Simulation summary

| compound | space group | case | theory | remark | result | observed |
|---|---|---|---|---|---|---|
| TiCuSn | P6_3mc | - | DFT-PBE | - | calculated band gap 0.00 eV | - |
| K5AuAs2 | P63/mmc | - | CHGNet 0.3.0 (machine-learned potential) | - | volume 35.2 Å³/atom | volume = 34.15 Å³/atom (diffraction) |
| In4GaBi5 | I-4m2 | - | r²SCAN+rVV10 | doubtful | density of states within about 0.2 eV of the Fermi level 0.090 states/eV per atom | - |
| CuAlTe2 | R-3m | - | DFT-PBE | - | density of states within about 0.2 eV of the Fermi level 0.472 states/eV per atom; mean Fermi velocity 5.581 10⁵ m/s | - |
| CdGa2GeN4 | I-4 | biaxially strained by +1.5% in the (001) plane, cell otherwise fixed | SevenNet-l3i5 (machine-learned potential) | - | energy relative to the unstrained cell 6.194 meV/atom; mean in-plane stress, positive in tension 5.065 GPa | - |
| cubic perovskite PbHfO3 | - | pressurized to 6 GPa | DFT-PBE | - | calculated band gap 2.48 eV | PbHfO3 (perovskite, Pbam) at ambient pressure: band gap = 3.4 eV (optical measurement) |
| PbLaTi2O6 | R32 | - | PET-OMat-S (machine-learned potential) | - | bulk modulus 174 GPa | - |
| NaLaPb2O6 | I-42m | fixed NaLaSn2O6 cell | HSE06@PBE | - | calculated band gap 1.27 eV | - |
| TaNiGe | P4/nmm | - | DFT-PBE | - | volume 15.8 Å³/atom | - |
| ordered Mg0.4Zn0.6O | R3m | pressurized to 3 GPa | DFT-PBEsol | - | mean electron effective mass 0.22 m_e | - |
| PtSSe | - | two-dimensional structure, both in-plane lattice constants changed by +1.5% | DFT-r2SCAN | - | mean distance to the nearest neighbour 2.438 Å; height between the outermost atoms 2.591 Å; shortest distance from Se to its first shell of neighbours 2.507 Å; longest distance from Se to its first shell of neighbours 2.520 Å | - |
| HfZrS2Se2 | - | sheet, +2% biaxial strain in its plane | DFT-PBEsol | - | electron affinity 5.26 eV | - |
| Mo3Si | Fm-3m | - | PET-OMat-S (machine-learned potential) | - | lowest optical phonon at the zone centre (negative if imaginary) 150.7 cm⁻¹ | - |
| Pb2ZrGeN4 | Cm | biaxially strained by -3% in the (100) plane | PET-MAD-S 1.6 (machine-learned potential) | - | energy relative to the unstrained cell 13.47 meV/atom; mean in-plane stress, positive in tension -4.450 GPa | - |
| Ti3CN2 | P-3m1 | shear strain of +3% between the [0001] and [11-20] directions | DFT-PBE | - | density of states within about 0.2 eV of the Fermi level 0.390 states/eV per atom; energy relative to the unstrained cell 5.506 meV/atom; shear stress 5.990 GPa | - |
| ordered Ga0.25In0.75N | P3m1 | - | vdW-DF-cx | - | volume 15.0 Å³/atom | - |
| Ga4C | P-43m | - | DFT-PBE | - | density of states within about 0.2 eV of the Fermi level 0.332 states/eV per atom | - |
| Pb3VO4F | I4/mcm | - | PBE+U | - | formation energy -1.77 eV/atom | - |
| GaB2As3 | P3m1 | - | DFT-r2SCAN | - | density 5.302 g/cm³; mean distance to the nearest neighbour 2.154 Å; lattice constant a 3.563 Å; lattice constant c 18.01 Å | - |
| CaAl2Si2 | P-3m1 | biaxially strained by +3% in the (0001) plane | DFT-PBE | - | lattice constant a 4.283 Å; lattice constant c 6.955 Å; density 2.258 g/cm³; mean distance to the nearest neighbour 2.671 Å; shortest distance from Si to its first shell of neighbours 2.568 Å; longest distance from Si to its first shell of neighbours 2.587 Å | unstrained CaAl2Si2 (P-3m1): a = 4.13, c = 7.145 Å (single crystal, single-crystal X-ray diffraction) |
| NbSe2F | Amm2 | pressurized to 8 GPa | LAK | - | calculated band gap 0.00 eV | - |
| ordered Sn0.625Si0.375 | P3m1 | - | SevenNet-l3i5 (machine-learned potential) | without LO-TO splitting | highest zone-center phonon frequency 378 cm-1 | - |
| ordered MoS0.5Se1.5 | P3m1 | +2.4% strain applied along the [0001] axis | PBE+D3(BJ) | - | volume 19.4 Å³/atom | - |
| ordered Mg0.5Zn0.5SiN2 | P2_1 | biaxially strained by +0.75% in the (001) plane | PET-OMAD-S (machine-learned potential) | - | energy relative to the unstrained cell 1.253 meV/atom; mean in-plane stress, positive in tension 2.543 GPa | - |